- CoPdCu2N [P4/mmm]: GGA-PBEsol elastic constant C13 152.8 GPa, elastic constant C33 372.3 GPa, elastic constant C44 74.67 GPa, largest spin moment on one atom 1.192 μB, Poisson's ratio (Hill average) 0.335, longitudinal speed of sound in a polycrystal 5.749 km/s
- Cs4CuAg3Po4 [I-42m]: GGA-PBEsol highest zone-centre vibration of the computed cell 103.9 cm⁻¹
- Pb3ZnSeTe3 [Cm]: r²SCAN volume 33.3 Å³/atom
- CaReF6 [R-3], -2% biaxial strain parallel to (11-20): PET-OMat-S (machine-learned potential) lowest optical phonon at the zone centre (negative if imaginary) 51.75 cm⁻¹
- MgCaZn3O5 [Imm2]: GGA-PBEsol theoretical smallest direct gap 1.413 eV
- Fr2RbH3 [I4/mmm]: r²SCAN lowest optical phonon at the zone centre (negative if imaginary) 23.66 cm⁻¹, mean electronic relative permittivity 3.028, long-wavelength refractive index (mean over directions) 1.740, birefringence (extraordinary less ordinary index) -0.012
- KCuCl2 [I-42d], -1.5% biaxial strain parallel to (001): r²SCAN lowest optical phonon at the zone centre (negative if imaginary) 42.72 cm⁻¹, mean electronic relative permittivity 3.124, long-wavelength refractive index (mean over directions) 1.768
- IrAgCu2Al4 [Cmm2]: PET-OMat-S (machine-learned potential) (remark: without LO-TO splitting) top optical phonon 388 cm-1
- Ba2LaNbO6 [C2/m]: LDA theoretical smallest direct gap 3.240 eV
- YHBr2 [P63/mmc]: PET-MAD-S 1.6+D3(BJ) (machine-learned potential) shear modulus (Hill average) 19.22 GPa, Young's modulus (Hill average) 47.15 GPa, elastic constant C11 108.4 GPa, elastic constant C12 24.16 GPa, elastic constant C13 5.33 GPa, elastic constant C33 29.04 GPa
- Ca2InSbO6 [C2/m], -1.6% biaxial strain parallel to (100): HSE theoretical smallest direct gap 4.178 eV; vs experimental value: unstrained Ca2InSbO6 (P21/c): band gap 4.5 eV (powder, diffuse reflectance)
- 4H-SiC [P63mc], +1.5% shear strain between [0001] and [1-100]: HSE lowest optical phonon at the zone centre (negative if imaginary) 198.6 cm⁻¹